DFT results

compound, symmetry, case, functional, remark, result, measured
Bi2Si3O9, "P6_3/m, no. 176", -, LMBJ, -, theoretical widest gap near the Fermi level 5.107 eV; theoretical gap between filled and empty levels 5.107 eV, -
Fe2Pt3Ni (110), "P4/mmm, no. 123", 5.7 Å thick film, r2SCAN, -, density of states within about 0.2 eV of the Fermi level 0.748 states/eV per atom; spin polarisation near the Fermi level -69.19 %; largest spin moment on one atom 3.482 μB, -
Ba2MnCrP4O14, P1, -, HSE06, -, net magnetic moment 0.41 μB per atom, -
Cs4Ca4AsPSb2, I4mm, -, r2SCAN-L, doubtful, hole mass (harmonic mean over directions) 1.979 m_e, -
Ti2Mn2Co2SnGe, P-4m2, -, PBEsol, -, volume 12.7 Å³ per atom, -
ordered In0.2Ga0.4Al0.4P, "I-4m2, no. 119", "neutral Cu at an interstitial site (Cu_i), 30-atom supercell, elemental reference states", rev-vdW-DF2, doubtful: it includes the strain energy of another functional's geometry, formation energy 2.00 eV, -
Sc4PtAu2Zn (11-20), "R-3m, no. 166", 7.0 Å thick film, PET-OMat-S (machine-learned potential), -, surface energy 1.09 J/m², -
Si2PN, "P2/m, no. 10", -, SCAN, -, median energy of the optical transitions 4.603 eV, -
trirhenium nonaiodide (ReI3), "P2_1/m, no. 11", -, PET-MAD-S 1.6 (machine-learned potential), doubtful: it includes the strain energy of another functional's geometry, formation energy -0.28 eV per atom, "ReI3 (phase not stated): formation enthalpy -10 kJ/mol, or -0.0259 eV/atom (single crystal, 298 K)"
chalcopyrite ZnSnAs2, I-42d, "Au substituting for Sn, 10% Au", PBEsol, "doubtful: the moment doesn't fit the electron count, so bands are partly filled on this k-mesh", theoretical gap between filled and empty levels 0.000 eV, -
ScPt2, "Fddd, no. 70", -, HSE06, -, density of states within about 0.4 eV of the Fermi level 0.276 states/eV per atom, -
LaZn3Al, "I4mm, no. 107", -, SevenNet-l3i5 (machine-learned potential), -, elastic constant C44 19.00 GPa; Poisson's ratio (Hill average) 0.370; longitudinal speed of sound in a polycrystal 3.715 km/s; transverse speed of sound in a polycrystal 1.685 km/s; elastic Debye temperature 207.6 K, -
Li2MgIrO4, "P2/m, no. 10", "neutral Li vacancy defect (VLi) (site 2 of 2), 32-atom supercell, elemental reference states", r2SCAN, -, formation energy 3.65 eV, -
MgZnO2, Pmm2, "neutral O vacancy (site 2 of 6), 32-atom cell", r2SCAN, -, mean outward shift of the defect site's first shell of neighbours -0.148 Å; largest shift of a host atom 0.247 Å, -
3R-silver indium oxide, -, "Cr incorporated on the In sublattice (CrIn), sublattice concentration 1/7", r2SCAN, -, net spin moment of the cell 3 μB; largest spin moment on one atom 2.611 μB, -
Ti3Se4 (010), "C2/m, no. 12", 5.2 Å thick film, HSE06, doubtful, theoretical band gap 0.20 eV, "bulk Ti3Se4 (C2/m): band gap 0 eV (metallic, no gap)"
Nb2FeB2, "P4/mbm, no. 127", "neutral B vacancy defect (VB), 30-atom supercell, elemental reference states", r2SCAN+rVV10, -, formation energy 3.03 eV, -
vysotskite (PdS), P42/m, "In substituting for Pd (site 2 of 3), 1 in 16", HSE06, -, theoretical widest gap near the Fermi level 0.889 eV; theoretical gap between filled and empty levels 0.000 eV, "PdS (P42/m): band gap 1.6 eV (approximate, n-type)"
ordered ZnSe0.2Te0.8 (010), "Cm, no. 8", 6.4 Å thick film, r2SCAN, -, theoretical band gap 1.99 eV, -
NbVF6, Fm-3m, "neutral V vacancy, 32-atom cell, from the pure elements", LDA, not the ground state; doubtful: it includes the strain energy of another functional's geometry, formation energy 0.10 eV, -
Sr2Pd3ZnAlGa3, "Cm, no. 8", -, r2SCAN, -, density 6.584 g/cm³; mean distance to the nearest neighbour 2.706 Å; lattice constant a 8.772 Å; lattice constant b 8.822 Å; lattice constant c 11.27 Å; β of the conventional cell 112.9 °, -
diindium trisulfide (In2S3), "Pbam, no. 55", "sheet, 1 layer thick", mTASK, -, electron affinity 3.63 eV, -
ordered GaP0.8Sb0.2 (010), "Cm, no. 8", 3.9 Å thick film, HSE06, -, mean distance to the nearest neighbour 2.323 Å; distance between the film's outermost nuclei 3.350 Å; shortest distance between two atoms 2.286 Å, -
ordered PbSnS1.5Se0.5, "P4mm, no. 99", "neutral Se-on-S antisite (SeS) (site 1 of 3), supercell size: 32 atoms", LDA, -, theoretical gap between filled and empty levels 0.113 eV, -